Q: What does DFT (LDA) give for Co7Mo3Nb3 in R3m (+1% uniaxial strain along [0001])?
A: The cell length a is 4.699 Å, the lattice parameter c is 25.47 Å, the density is 10.02 g/cc, the average nearest-neighbour interatomic distance is 2.450 Å, the shortest Mo–neighbor distance in the first coordination shell is 2.435 Å and the longest Mo–neighbour distance in the first coordination sphere is 2.991 Å.

Task: estimate the DFT (PBEsol) result for thortveitite-type magnesium pyroarsenate (-1.6% uniaxial strain along [100]).
Answer: cell length a 6.370 Å, b 8.665 Å, lattice parameter c 4.815 Å, density 3.966 g/cc, average nearest-neighbour interatomic distance 1.766 Å and shortest Mg–neighbor distance in the first coordination shell 2.041 Å
When Mg2As2O7 (C2/m) is measured, a = 6.567, b = 8.524, c = 4.739 Å (X-ray diffraction, on the paper's own axes). When unstrained Mg2As2O7 (thortveitite type, C2/m) is measured, the density is 4.004 g/cm³ (X-ray density).

Task: estimate the DFT (PBE) result for tetragonal Ruddlesden-Popper Hf2O7Sr3 (+2.4% uniaxial strain along [110]).
Answer: cell length a 4.163 Å, lattice parameter c 20.94 Å, density 6.701 g/cc, average nearest-neighbour interatomic distance 2.201 Å, shortest Hf–neighbor distance in the first coordination shell 2.069 Å and longest Hf–neighbour distance in the first coordination sphere 2.087 Å

Task: estimate the DFT (PBEsol) result for Pb2SnTiO6 in P4/mmm.
Answer: cell length a 4.010 Å, lattice parameter c 7.967 Å, density 8.774 g/cc, average nearest-neighbour interatomic distance 2.131 Å, shortest O–neighbor distance in the first coordination shell 1.916 Å and longest O–neighbour distance in the first coordination sphere 2.067 Å

Q: What does rev-vdW-DF2 give for HgSe2Sn in P-6m2?
A: The cell length a is 4.290 Å, the lattice parameter c is 16.76 Å, the density is 5.934 g/cc and the average nearest-neighbour interatomic distance is 2.706 Å.

Task: estimate the DFT (PBEsol) result for magnesium sulphide in P6_3mc (+3% biaxial strain in the (0001) plane).
Answer: cell length a 4.121 Å, lattice parameter c 25.31 Å, density 2.011 g/cc, average nearest-neighbour interatomic distance 2.455 Å, shortest Mg–neighbor distance in the first coordination shell 2.445 Å and longest Mg–neighbour distance in the first coordination sphere 2.485 Å
As measured, unstrained MgS (cubic, Fm-3m) has a density of 2.68 g/cm³ (theoretical density).

Task: estimate the DFT (PBE) result for an isolated sheet of ordered In0.5Ga0.5S.
Answer: cell length a 3.769 Å, average nearest-neighbour interatomic distance 2.463 Å, out-of-plane distance between the outermost atoms 4.947 Å, shortest S–neighbor distance in the first coordination shell 2.413 Å and longest S–neighbour distance in the first coordination sphere 2.513 Å

Q: What does DFT (PBEsol) give for C5WZr4 in R-3m (-1.2% uniaxial strain along [0001])?
A: The cell length a is 3.259 Å, the lattice parameter c is 39.37 Å, the density is 8.373 g/cc, the average nearest-neighbour interatomic distance is 2.279 Å, the shortest W–neighbor distance in the first coordination shell is 2.209 Å and the longest W–neighbour distance in the first coordination sphere is 2.209 Å.

Q: What does DFT (PBEsol) give for MgTe3 in P-42_1m (-2% biaxial strain in the (001) plane)?
A: The cell length a is 7.616 Å, the lattice parameter c is 4.432 Å, the density is 5.259 g/cc, the average nearest-neighbour interatomic distance is 2.823 Å, the shortest Mg–neighbor distance in the first coordination shell is 2.812 Å and the longest Mg–neighbour distance in the first coordination sphere is 2.812 Å.

Task: estimate the rVV10 result for alpha-stannous oxide.
Answer: cell length a 3.890 Å, lattice parameter c 4.946 Å, density 5.977 g/cc and average nearest-neighbour interatomic distance 2.267 Å
In the lab, it shows a = 3.802, c = 4.836 Å (tetragonal) and a density of 6.446 g/cm³ (tetragonal, 273 K).

Q: What does DFT (PBE) give for rutile-type zinc difluoride?
A: The cell length a is 4.795 Å, the lattice parameter c is 3.172 Å, the density is 4.707 g/cc and the average nearest-neighbour interatomic distance is 2.064 Å.
In the lab, ZnF2 (P42/mnm) shows a = 4.704, c = 3.134 Å (293 K, diffraction) and a density of 4.9 g/cm³ (tetragonal).

Task: estimate the DFT (PBEsol) result for ZnTe in P63mc (-2% biaxial strain in the (0001) plane).
Answer: cell length a 4.205 Å, lattice parameter c 21.32 Å, density 5.887 g/cc, average nearest-neighbour interatomic distance 2.601 Å, shortest Zn–neighbor distance in the first coordination shell 2.600 Å and longest Zn–neighbour distance in the first coordination sphere 2.628 Å
Experiment gives unstrained ZnTe (F-43m) a density of 5.636 g/cm³ (300 K).

Task: estimate the DFT (PBEsol) result for BaO6Sc2Sn in R32 (at 8 GPa).
Answer: cell length a 5.594 Å, lattice parameter c 13.87 Å, density 5.857 g/cc, average nearest-neighbour interatomic distance 2.033 Å, shortest O–neighbor distance in the first coordination shell 1.981 Å and longest O–neighbour distance in the first coordination sphere 2.174 Å

Q: What does DFT (PBEsol) give for ordered Hg0.5Zn0.5S0.5Se0.5 in R3m (-1.5% biaxial strain in the (0001) plane)?
A: The cell length a is 4.008 Å, the lattice parameter c is 20.21 Å, the density is 6.680 g/cc, the average nearest-neighbour interatomic distance is 2.393 Å, the shortest Se–neighbor distance in the first coordination shell is 2.449 Å and the longest Se–neighbour distance in the first coordination sphere is 2.618 Å.

Task: estimate the DFT (PBEsol) result for HfO6SnZn2 in R3 (+1% uniaxial strain along [11-20]).
Answer: cell length a 5.273 Å, lattice parameter c 14.13 Å, density 7.621 g/cc, average nearest-neighbour interatomic distance 2.001 Å, shortest Zn–neighbor distance in the first coordination shell 1.978 Å and longest Zn–neighbour distance in the first coordination sphere 2.004 Å

Task: estimate the DFT (r2SCAN) result for Ge4MoV in Pmc2_1.
Answer: cell length a 3.419 Å, b 8.565 Å, lattice parameter c 6.320 Å, density 7.849 g/cc and average nearest-neighbour interatomic distance 2.573 Å

Task: estimate the DFT (PBEsol) result for Cu2CoMnO4 in I-4m2 (-0.5% biaxial strain in the (001) plane).
Answer: cell length a 4.038 Å, lattice parameter c 9.160 Å, density 6.781 g/cc, average nearest-neighbour interatomic distance 1.978 Å, shortest Co–neighbor distance in the first coordination shell 1.934 Å and longest Co–neighbour distance in the first coordination sphere 2.043 Å

Task: estimate the DFT (PBE) result for CrFeCuGa in P4mm (at 4 GPa).
Answer: cell length a 2.892 Å, lattice parameter c 6.074 Å, density 7.880 g/cc, average nearest-neighbour interatomic distance 2.508 Å, shortest Ga–neighbor distance in the first coordination shell 2.488 Å and longest Ga–neighbour distance in the first coordination sphere 2.892 Å

Task: estimate the DFT (r2SCAN) result for GeSi4Sn in Cm (+2.4% uniaxial strain along [100]).
Answer: cell length a 11.40 Å, b 3.969 Å, lattice parameter c 13.19 Å, density 3.380 g/cc, average nearest-neighbour interatomic distance 2.411 Å and shortest Si–neighbor distance in the first coordination shell 2.349 Å

Task: estimate the DFT (PBE) result for spinel zinc thiochromite.
Answer: cell length a 10.03 Å, density 3.916 g/cc, average nearest-neighbour interatomic distance 2.369 Å, shortest Cr–neighbor distance in the first coordination shell 2.408 Å and longest Cr–neighbour distance in the first coordination sphere 2.408 Å
In experiments on it, a = 9.983 Å (spinel) and the density is 4.04 g/cm³ (kalininite).

Task: estimate the DFT (PBE) result for ordered Hf0.25Ti0.25Zr0.5S2 in C222 (+1.5% biaxial strain in the (100) plane).
Answer: cell length a 7.002 Å, b 11.27 Å, lattice parameter c 7.200 Å, density 3.888 g/cc, average nearest-neighbour interatomic distance 2.482 Å and shortest Hf–neighbor distance in the first coordination shell 2.516 Å

Q: What does DFT (PBEsol) give for Al2InO6Sc in R3 (-1% biaxial strain in the (11-20) plane)?
A: The cell length a is 5.076 Å, the lattice parameter c is 13.13 Å, the density is 5.223 g/cc, the average nearest-neighbour interatomic distance is 1.915 Å, the shortest Sc–neighbor distance in the first coordination shell is 2.045 Å and the longest Sc–neighbour distance in the first coordination sphere is 2.200 Å.

Task: estimate the PBE+U result for Zn2FeBiO6 in Cmc21.
Answer: cell length a 8.464 Å, b 10.47 Å and lattice parameter c 5.389 Å

Q: What does DFT (PBEsol) give for NiPt2Si4Zr in Pm?
A: The cell length a is 5.638 Å, the b is 3.573 Å, the lattice parameter c is 6.042 Å, the density is 8.902 g/cc, the average nearest-neighbour interatomic distance is 2.422 Å and the cell angle beta (conventional cell) is 90.40 °.